Calculated properties

crystal; space group; system; theory; volume [Å³ per atom]; observed
SrMg5P4; P-3m1; -; PET-OMat-S+D3(BJ) (machine-learned potential); 20.6; -
Cd2Hg2SeTe3; R3m, #160; -; PET-OMAD-S (machine-learned potential); 32.9; -
RuCu3; Pm-3m, #221; -; r²SCAN; 12.1; -
Cs5HBr4; I4/m; -; PET-MAD-S 1.6 (machine-learned potential); 46.0; -
Sc2PdSi2; P4/mbm; -; SCAN; 16.7; -
TaRu3; P63/mmc; -; SevenNet-0 (machine-learned potential); 14.9; -
Al3BP3As; Pmm2, #25; -; mBEEF; 18.5; -
WRu2Si; P4/mmm, #123; -; PET-MAD-S 1.6 (machine-learned potential); 13.4; -
CaAgMgSi2; I-4m2; -; rev-vdW-DF2; 19.7; -
Ag2ScAlO4; P-3m1, #164; 1/1 SL; GGA-PBEsol; 12.3; -
alpha-SnS; -; (001) biaxial strain, ε = -3%; LDA; 22.7; unstrained SnS (Pnma): volume 24.54 Å³/atom (diffraction)
V4W; R-3m, #166; -; optB88-vdW; 13.8; -
Ba2LiAuAs2; P-6m2, #187; (10-10) biaxial strain, ε = -2%; r2SCAN+rVV10; 26.2; -
Ag2HgGeTe4; I-42m, #121; (100) biaxial strain, ε = +0.5%; HSE; 32.5; -
Al2SSe2; Cm, #8; -; GGA-PBEsol; 23.4; -
Ga3AsSe3Te3; R3m, #160; -; LDA; 23.5; -
TaNbV3; Cm, #8; -; SevenNet-0 (machine-learned potential); 15.6; -
YPd5Sb; P4/mmm; -; GGA-PBEsol; 17.6; -
GeSi3; P3m1, #156; (0001) biaxial strain, ε = -2.4%; PET-OMAD-S (machine-learned potential); 19.8; -
HSe; P-1, #2; -; r²SCAN; 19.8; -
RbK2Nb3O9; P3m1, #156; -; PET-MAD-S 1.6 (machine-learned potential); 13.3; -
fluorite-type SrCl2; Fm-3m; +1.2% biaxial strain in the (111) plane; GGA-PBEsol; 27.8; unstrained SrCl2 (Fm-3m): volume 28.23 Å³/atom (diffraction)
LiClF2; P63/mmc; -; GGA-PBEsol; 13.3; -
BeHgZn2S4; R3m; -; r2SCAN+rVV10+SOC; 19.4; -